Computed values

Compound  Space group  Case  lab value  Theory  Remark  Result
ordered Ba0.5Sr0.5ZrO3  Amm2  -  -  PBE0@PBE  -  calculated VBM–CBM gap 5.87 eV
ZrTiSi2  Pmc21  -  -  PBE  -  atomic volume 16.5 Å3/atom
epsilon-FeSi-type nickel monosilicide  -  -  NiSi (Pnma): density 5.92 g/cm³  PBEsol  -  unit-cell parameter a 4.469 angstrom; density 6.459 g cm⁻³; mean nearest-neighbour (NN) spacing 2.342 angstrom; shortest Si–neighbor distance in the first coordination shell 2.342 angstrom; largest Si–ligand distance in the first coordination shell 2.421 angstrom
CsCl-type nickel monoaluminide  -  -  volume 11.96 Å³/atom (diffraction)  r2SCAN  -  atomic volume 11.7 Å3/atom
Fe3Pd4Pt  I4/mmm  on the lattice of Fe3Co4Pt  -  PBEsol  -  net magnetization 1.15 μ_B/atom
MoSTe  P63mc  -  -  PBE  -  calculated VBM–CBM gap 0.34 eV
HfSnTi2O8  P2  -  -  WC  -  conduction-band effective mass 1.27 m0
Zn4AlVO8  P2/m  -  -  PBE  -  conduction-band effective mass 0.88 m0
Cd2Ga2O5  P-3m1  -  -  HSE06@PBE  -  calculated smallest valence-to-conduction band gap at the same k-point 2.079 eV
SrTi2B2O7  R32  -  -  SCAN  doubtful: it includes the strain energy of another functional's geometry  heat of formation -2.91 eV/atom
In2GaAsSb2  P3m1  pressurized to 1.5 GPa  -  LDA  -  atomic volume 29.0 Å3/atom
KNaH4N2  Pm  -  -  PET-OMat-S (machine-learned potential)  without LO-TO splitting  highest optical phonon frequency at Γ 3385 cm^-1
NiSi2  Fm-3m  -  volume 13.17 Å³/atom (diffraction)  r2SCAN  -  atomic volume 13.1 Å3/atom
ordered Sn0.5Si0.5O2  C2221  -  -  PBE  -  ε∞ (isotropic average) 2.716; polarization-averaged long-wavelength refractive index 1.648
In2FeF4  I4/mmm  -  -  r2SCAN+rVV10  -  net magnetization 0.57 μ_B/atom
CuAu-type In0.5Ga0.5As  -  -  -  PET-MAD-S 1.6+D3(BJ) (machine-learned potential)  -  shear modulus (VRH average) 32.12 GPa; Young's modulus E in the Hill approximation 81.84 GPa; energy per atom referenced to the Amm2 structure 4.54 meV atom⁻¹; Poisson's ratio from the Hill-averaged bulk and shear moduli 0.274; empirical-model Hv 4.850 GPa; polycrystalline longitudinal sound velocity 4.326 km s⁻¹
ordered Mg0.5Zn0.5S0.5Se0.5  P3m1  -  -  HSE06@PBE  -  calculated VBM–CBM gap 2.93 eV
ordered HfSe0.75S1.25  Cm  Cm-type order, 58% pairs of dissimilar atoms  -  PBE+D3(BJ)  -  unit-cell parameter a 12.62 angstrom; unit-cell edge length b 7.291 angstrom; c-axis length 5.902 angstrom; density 6.794 g cm⁻³; mean nearest-neighbour (NN) spacing 2.570 angstrom; conventional unit-cell parameter β 90.62 °
PbF2  Fm-3m  started as Aea2  -  r2SCAN  doubtful: it includes the strain energy of another functional's geometry  energy per atom referenced to the Pnma structure -2.23 meV atom⁻¹
FeNbSe4  P-6m2  -  -  rev-vdW-DF2  -  unit-cell parameter a 3.389 angstrom; c-axis length 12.23 angstrom; density 6.342 g cm⁻³; mean nearest-neighbour (NN) spacing 2.509 angstrom; shortest Fe–neighbor distance in the first coordination shell 2.425 angstrom; largest Fe–ligand distance in the first coordination shell 2.425 angstrom
ordered InGa0.5Al0.5O3  R3  -2.4% uniaxial strain parallel to [1-100]  -  PBE  -  atomic volume 10.9 Å3/atom
Ag3Cu3Sn2  Pmm2  -  -  PET-OMAD-S (machine-learned potential)  -  heat of formation 0.03 eV/atom
AlB3N3P  Pmm2  -  -  LDA  -  calculated VBM–CBM gap 1.44 eV
Ag2Pb  Fm-3m  -  -  PET-MAD-S 1.6 (machine-learned potential)  -  stiffness matrix element C11 37.32 GPa; stiffness matrix element C12 50.49 GPa; stiffness matrix element C44 -6.15 GPa